First-principles data

With DFT-PBEsol, we obtain for B2 MnNi (space group Pm-3m, No. 221) (biaxially strained by +2.4% in the (110) plane) (remark: not the ground state) a net magnetic moment μ of 0.00 μB per atom.

With DFT-PBEsol, we obtain for Cd3 S5 Se1 Zn3 (space group Pmm2, No. 25) (at 4 GPa) a maximum distance from Se to its first-shell neighbors of 2.648 Å and a dilatation ΔV/V of -4.083 %.

With rSCAN, we obtain for a sheet of CdBr2 (on the lattice of CdCl2) an electron affinity (EA) of 3.44 eV.

Calculations on a sheet of CuSnO2 (+0.75% biaxial strain in its plane) with DFT-PBE (remark: doubtful) yield a DOS near E_F (about ±0.2 eV) of 0.262 states/eV per atom and an average in-plane stress σ_2D (+ tensile, − compressive) of 0.735 N/m.

With MACE-MPA-0 (machine-learned potential), we obtain for Hg1 Pb2 Se2 Te1 (space group Immm, No. 71) a V/N of 30.1 Å^3/atom.

Calculations on Sr3ZrTi2O9 (space group P4/mmm) (+3% biaxial strain in the (001) plane) with PET-OMAD-S (machine-learned potential) yield a strain energy E_s of 24.11 meV per atom and an average of the two in-plane principal stresses (tension taken as positive) of 9.628 GPa.

With PET-MAD-S 1.6 (machine-learned potential), we obtain for Cu3BrI2 (space group Cc) a V/N of 25.6 Å^3/atom.

In experiments on MnO2 (P42/mnm), the volume is 9.24 Å³/atom (diffraction). With DFT-PBEsol, we obtain for beta-MnO₂ (space group P4₂/mnm, No. 136) a V/N of 9.0 Å^3/atom.

With DFT-r2SCAN, we obtain for Li1 Nb1 O2 (space group P6₃/mmc, No. 194) (at 1.5 GPa) an electron band mass of 1.65 m_e.

With PET-OMat-S (machine-learned potential), we obtain for SrZn2As2 (space group P4/nmm) a V/N of 21.9 Å^3/atom.

Calculations on perovskite KZnF₃ (+2% axial strain along [001] at fixed cross-section) with PBE+D3 yield a calculated direct band gap of 5.044 eV.

Calculations on ordered Hg₀.₅Zn₀.₅S (space group P6₃mc, No. 186) (at 1.5 GPa) with GLLB-SC yield an electron band mass of 0.12 m_e.

Calculations on N3 Nb2 Ta4 (space group C2/m, No. 12) with DFT (LDA) yield a calculated bandgap energy of 0.00 eV.

Calculations on Al1 As1 Ga2 Sb2 (space group P3m1, No. 156) with DFT-PBE yield a calculated bandgap energy of 0.00 eV.

With DFT-PBE, we obtain for Cu2 P2 Zr1 (space group P-3m1, No. 164) (remark: doubtful: it includes the strain energy of another functional's geometry) a formation energy of -0.68 eV atom⁻¹.

With PBE0@PBE, we obtain for As1 O4 Ta1 (space group Pmn2₁, No. 31) (at the lattice parameters of SbTaO₄) a calculated direct band gap of 4.353 eV.

With DFT-PBEsol, we obtain for F1 In2 (space group P-3m1, No. 164) a density of 6.869 g cm⁻³, a mean NN distance of 2.649 Å, a lattice parameter a of 3.223 Å, a c lattice constant of 6.682 Å and a mean In-site bond distance (CN = 3) of 2.649 Å.

Experimentally, unstrained CdIn2O4 (Fd-3m) has a volume of 13.75 Å³/atom (diffraction). With DFT-PBE, we obtain for spinel CdIn₂O₄ (space group Fd-3m, No. 227) (biaxially strained by +0.75% in the (110) plane) a V/N of 14.5 Å^3/atom.

With DFT-r2SCAN, we obtain for LuVCd (space group I4mm) (remark: not the ground state) a DOS near E_F (about ±0.2 eV) of 0.516 states/eV per atom, an average Fermi velocity of 2.620 10⁵ m/s, a spin polarization near E_F of 2.90 % and a largest local magnetic moment (spin contribution) of 2.739 Bohr magnetons.

Calculations on ZrIrSi2 (space group Pmc21) with DFT (LDA) yield a formation energy of -0.63 eV atom⁻¹.

With DFT (LDA), we obtain for Pb1 Se3 Sn1 Zn1 (space group P3m1, No. 156) (remark: doubtful: it includes the strain energy of another functional's geometry) a formation energy of -0.44 eV atom⁻¹.

Calculations on O6 Pb2 Sb1 Ta1 (space group P4/mmm, No. 123) (at 8 GPa) with DFT-PBE yield a V/N of 13.9 Å^3/atom.

Calculations on ordered Mg₀.₂₅Hg₀.₂₅Zn₀.₅O (space group P3m1, No. 156) with MACE-MPA-0 (machine-learned potential) yield a min. optical phonon freq. at Γ (imag. as negative) of 21.60 cm^-1.

Measurements on MgCr2O4 (Fd-3m) find an optical gap of 1.95 eV (nanostructure, diffuse reflectance). Calculations on MgCr2O4 (space group I41/amd) with PBEsol0 yield a calculated bandgap energy of 5.17 eV.